Computed values

Task: estimate the r2SCAN result for orthorhombic PtPdLa2 (Amm2) (lattice fixed to that of La2PdCu).
Answer: density of states within about 0.2 eV of the Fermi energy 0.728 states/eV per atom, Fermi-surface average of v_F 5.232 10⁵ m/s, Drude ħω_p (rms average over x, y and z) 4.950 eV and direction-averaged ρλ 12.05 10⁻¹⁶ Ω m²

Q: What does PBEsol give for rhombohedral IrV3GeSi3 (R3) (lattice fixed to that of Co3IrGeSi3)?
A: The density of states within about 0.2 eV of the Fermi energy is 0.737 states/eV per atom.

Q: What does HSE06 give for monoclinic TaCaBa2O6 (C2/m)?
A: The density of states within about 0.2 eV of the Fermi energy is 0.737 states/eV per atom.

Q: What does HISS give for orthorhombic TaHf2N (Cmmm) (lattice fixed to that of Hf2ZrN)?
A: The density of states within about 0.2 eV of the Fermi energy is 0.356 states/eV per atom.

Q: What does r²SCAN+rVV10 give for trigonal SbGa3P2As2 (P3m1) (under 4 GPa pressure)?
A: The density of states within about 0.2 eV of the Fermi energy is 0.254 states/eV per atom.

Task: estimate the AM05 result for rhombohedral InB4P5 (R3m).
Answer: density of states within about 0.2 eV of the Fermi energy 0.193 states/eV per atom

Task: estimate the HSEsol result for tetragonal PbZnTi2 (P4/mmm).
Answer: density of states within about 0.2 eV of the Fermi energy 0.462 states/eV per atom, Fermi-surface average of v_F 5.578 10⁵ m/s, Voigt–Reuss–Hill shear modulus 72.63 GPa, Young's modulus E in the Hill approximation 181.0 GPa, stiffness matrix element C11 184.1 GPa and stiffness matrix element C12 88.07 GPa

Q: What does LDA (VWN) give for tetragonal PdSr3Ba (I4mm)?
A: The density of states within about 0.2 eV of the Fermi energy is 0.721 states/eV per atom.

Task: estimate the MS2 result for tetragonal CuAu2Ti (P4mm).
Answer: density of states within about 0.2 eV of the Fermi energy 0.632 states/eV per atom, Fermi-surface average of v_F 3.214 10⁵ m/s, spin polarization P close to the Fermi level 28.64 % and maximum local spin moment 0.515 Bohr magnetons

Q: What does r²SCAN+rVV10 give for orthorhombic Cu2NiRh (Pmm2)?
A: The density of states within about 0.2 eV of the Fermi energy is 0.794 states/eV per atom, the Fermi-surface average of v_F is 3.190 10⁵ m/s, the spin polarization P close to the Fermi level is -47.70 % and the maximum local spin moment is 0.755 Bohr magnetons.

Task: estimate the BEEF-vdW result for MgZnPbSnSe4 (P2/m) (on the lattice of MgZnPbSnS4).
Answer: density of states within about 0.2 eV of the Fermi energy 0.061 states/eV per atom

As measured, PtMn3 (Pm-3m) has an ordered moment of 3 μB (for Mn, give or take 0.3, at 77 K, by neutron diffraction, on a powder).
Q: What does PBEsol+SOC give for cubic PtMn3 (Pm-3m) (+1% biaxial strain parallel to (110)) (remark: doubtful)?
A: The density of states within about 0.2 eV of the Fermi energy is 1.264 states/eV per atom, the maximum local spin moment is 0.662 Bohr magnetons and the maximum absolute site-resolved orbital moment m_orb is 0.036 Bohr magnetons.

Task: estimate the r²SCAN+rVV10 result for orthorhombic Ti3CuRh2 (Cmmm).
Answer: density of states within about 0.2 eV of the Fermi energy 0.783 states/eV per atom

Q: What does mBEEF give for BaScSi (P4/nmm)?
A: The density of states within about 0.2 eV of the Fermi energy is 0.939 states/eV per atom.

Q: What does HSE06 give for monoclinic Nb5VN3 (Cm)?
A: The density of states within about 0.2 eV of the Fermi energy is 0.319 states/eV per atom.

Task: estimate the r²SCAN+rVV10 result for cubic ZrYF6 (Fm-3m) (+1.5% [110] uniaxial strain).
Answer: density of states within about 0.2 eV of the Fermi energy 0.944 states/eV per atom, E_strained − E_unstrained -0.309 meV atom⁻¹ and σ (uniaxial, tension positive) -0.313 GPa